{"compound": "half-Heusler DyNiSb", "method": "WC", "calculated band gap [eV]": 0.00, "observed": "band gap 0.13 eV (quoted experiment)"}
{"compound": "Hg2SnSiAs4", "space_group": "I-42m", "method": "WC", "remark": "doubtful: it includes the strain energy of another functional's geometry", "ΔH_f [eV per atom]": 0.00}
{"compound": "arsenic trifluoride", "space_group": "P63, hexagonal", "system": "under 4 GPa pressure", "method": "HSE06+D3", "atomic volume [Å³ per atom]": 14.0}
{"compound": "CCl2F3I", "space_group": "Cmce, orthorhombic", "method": "rev-vdW-DF2", "m_h* (harmonic average over directions) [m0]": 1.416}
{"compound": "Sr2AgSb", "space_group": "Fm-3m, cubic", "method": "HSE06 hybrid DFT", "ΔH_f [eV per atom]": -0.76}
{"compound": "VMoMnGe", "space_group": "F-43m, cubic", "method": "MACE-MPA-0 (machine-learned potential)", "remark": "not the ground state", "longitudinal wave speed c_L in a polycrystal [km/s]": 5.041, "transverse sound velocity v_t of the polycrystalline aggregate [km/s]": 2.293, "Debye temperature from elastic wave velocities [K]": 322.9}
{"compound": "CaNb2S6", "space_group": "C2/m, monoclinic", "method": "SCAN", "remark": "doubtful: it includes the strain energy of another functional's geometry", "ΔH_f [eV per atom]": -1.24}
{"compound": "Y9Al3SO2", "space_group": "P-3m1, trigonal", "system": "uniaxially strained by +1.5% along [0001]", "method": "r2SCAN meta-GGA", "lattice constant a [angstrom]": 6.830, "lattice constant c [angstrom]": 8.529, "ρ [g/cc]": 4.554, "mean nearest-neighbour (NN) spacing [angstrom]": 2.592, "shortest Al–neighbor distance in the first coordination shell [angstrom]": 3.415, "d_max from Al to its first coordination shell [angstrom]": 3.507}
{"compound": "BaSrLuFeO6", "space_group": "F-43m, cubic", "method": "DFT (PBEsol)", "ΔH_f [eV per atom]": -2.58}
{"compound": "Cd3Hg2Se4Te", "space_group": "R3m, rhombohedral", "method": "r2SCAN meta-GGA", "C44 [GPa]": 12.23, "Poisson's ratio (Hill)": 0.366, "longitudinal wave speed c_L in a polycrystal [km/s]": 3.214, "transverse sound velocity v_t of the polycrystalline aggregate [km/s]": 1.476, "Debye temperature from elastic wave velocities [K]": 158.8}
{"compound": "BaSr3Zr4O12", "space_group": "P-42m", "system": "+1% biaxial strain in the (001) plane", "method": "PBE0", "calculated band gap [eV]": 5.76}
{"compound": "NbPt4S6Se4", "space_group": "P3m1, trigonal", "system": "uniaxially strained by +1.6% along [11-20]", "method": "r2SCAN+rVV10", "lattice constant a [angstrom]": 3.584, "lattice constant c [angstrom]": 27.01, "ρ [g/cc]": 7.561, "mean nearest-neighbour (NN) spacing [angstrom]": 2.450, "shortest S–neighbor distance in the first coordination shell [angstrom]": 2.393, "d_max from S to its first coordination shell [angstrom]": 2.515}
{"compound": "In3AuAl3Ge2", "space_group": "P-62m, hexagonal", "system": "under biaxial strain of -2.4% in the (10-10) plane", "method": "MACE-MPA-0 (machine-learned potential)", "energy relative to the unstrained structure [meV per atom]": 3.476, "average in-plane stress (σ_xx + σ_yy)/2 (tensile > 0) [GPa]": -1.098}
{"compound": "IrCu5", "space_group": "R32, rhombohedral", "system": "under biaxial strain of -0.75% in the (10-10) plane", "method": "HSE06 hybrid DFT", "atomic volume [Å³ per atom]": 12.3}
{"compound": "LuAlO3", "space_group": "R3m", "system": "on the lattice of BiAlO3", "method": "r2SCAN meta-GGA", "m_h* (harmonic average over directions) [m0]": 1.045, "median of the energy distribution of optical transitions [eV]": 9.288}
{"compound": "AgZnBi", "space_group": "Cmcm", "method": "r2SCAN+rVV10", "electronic density of states near the Fermi level (within about 0.2 eV) [states/eV per atom]": 0.292}
{"compound": "NbPtAl", "space_group": "P-62m, hexagonal", "method": "r2SCAN meta-GGA", "atomic volume [Å³ per atom]": 16.1}
{"compound": "niobium monosulfide", "space_group": "P-6m2, hexagonal", "system": "under biaxial strain of +2.25% in the (0001) plane", "method": "HSE06 hybrid DFT", "calculated band gap [eV]": 0.00}
{"compound": "ScCsSe2O8", "space_group": "P-3m1, trigonal", "method": "MS2", "atomic volume [Å³ per atom]": 19.1}
{"compound": "Sr5PbS6", "space_group": "P-31m, trigonal", "method": "GAM", "average electron effective mass [m0]": 1.16}
{"compound": "Pd3Au3In2", "space_group": "Pmmm", "method": "TASK", "remark": "doubtful: the k-mesh, or the interpolation on it, may be too coarse", "electronic density of states near the Fermi level (within about 0.2 eV) [states/eV per atom]": 0.336}
{"compound": "AuCuZn2", "space_group": "Pmmn, orthorhombic", "method": "PET-OMat-S (machine-learned potential)", "lowest ω_opt(Γ) (< 0 if imaginary) [cm^-1]": 62.11}
{"compound": "Sc3GeN", "space_group": "Pm-3m, cubic", "system": "under 12 GPa pressure", "method": "r2SCAN+SOC", "atomic volume [Å³ per atom]": 15.1}
{"compound": "alpha-NbPt3", "system": "under biaxial strain of -0.5% in the (100) plane", "method": "PET-MAD-S 1.6 (machine-learned potential)", "atomic volume [Å³ per atom]": 15.6, "observed": "unstrained NbPt3 (P21/m): volume 15.35 Å³/atom (diffraction)"}